DFT results

Task: estimate the HSE06+D3(BJ) result for Cl substituting for Se (site 2 of 4) in 6R-TaSe2 [R3m] (1 in 16).
Answer: DOS within ~0.4 eV of EF 0.348 states/eV per atom

Q: What does DFT (r2SCAN) give for Be₂HgZnSeTe₃ [Pmm2, #25]?
A: The longitudinal wave velocity of the polycrystalline aggregate is 3.906 km/s, the isotropic aggregate VS is 2.154 km/s and the elastic-constant Debye temperature TD is 242.8 K.

Q: What does DFT (LDA) give for a neutral Vac_Te center (site 7 of 10) in HfVPd₃Te₁₀ (hafnium vanadium palladium telluride) [P1, #1] (30-atom host supercell, chemical potentials taken from the elemental phases) (remark: doubtful: it includes the strain energy of another functional's geometry)?
A: The energy of formation is 1.9 eV.

Experiment gives InGa3N4 (alloy, P63mc) a band gap of 2.55 eV (film, 105 nm, 295 K, optical transmission).
Q: What does RS-DDH give for a neutral Ga vacancy (site 1 of 3) in InGa3N4 [R3m] (32-atom cell)?
A: The computed widest band gap in the vicinity of the Fermi level is 1.057 eV, the computed E_LUMO − E_HOMO is 1.057 eV, the total spin magnetic moment of the cell is 3 Bohr magnetons and the maximum local spin moment is 0.581 Bohr magnetons.

Q: What does DFT (r2SCAN) give for the (001) surface plane of Ta-W-Ru compound Ta₃WRu₂ [Imma, #74] (20.1 Å thick layer)?
A: The computed energy band gap is 0.0 eV.

Q: What does PBEsol+D3 give for an Ag_Cd center in monoclinic H₂CdO₂ (1/6 substitution) (remark: doubtful: it includes the strain energy of another functional's geometry)?
A: The substitution energy is 2.6 eV.

Task: estimate the r2SCAN+rVV10 result for the V-Ni compound VNi [P4/nmm, #129].
Answer: cell volume per atom 12 Å^3/atom

Task: estimate the DFT (r2SCAN) result for the (110) surface plane of Ta-W-Mo compound Ta₄W₅Mo [P4/mmm, #123] (6.8 Å thick layer).
Answer: DOS within ~0.2 eV of EF 0.899 states/eV per atom

Task: estimate the DFT (r2SCAN) result for a neutral V_Cu center (6-fold site) in Hf-Cu-Ga compound Hf₃Cu₆Ga₅ [C2/m, #12] (28-atom host supercell, chemical potentials taken from the elemental phases).
Answer: energy of formation 0.9 eV

Task: estimate the DFT (PBEsol) result for the (100) surface plane of MgSO₄ [I4̄, #82] (5.2 Å thick layer).
Answer: E_surf 0.3 J/m²

Q: What does DFT (PBEsol) give for the Hf-Pd-Ag-Al compound HfPdAgAl [F4̄3m, #216]?
A: The min. optical phonon freq. at Γ (imag. as negative) is 99.92 1/cm.

In the lab, GaP (P63mc) shows a band gap of 2.19 eV (nanostructure, film, 10 K, photoluminescence excitation).
Task: estimate the DFT (r2SCAN) result for a Se_Ga center in 2H-GaP (doped with 12.5% selenium).
Answer: computed widest band gap in the vicinity of the Fermi level 0.324 eV and computed E_LUMO − E_HOMO 0.000 eV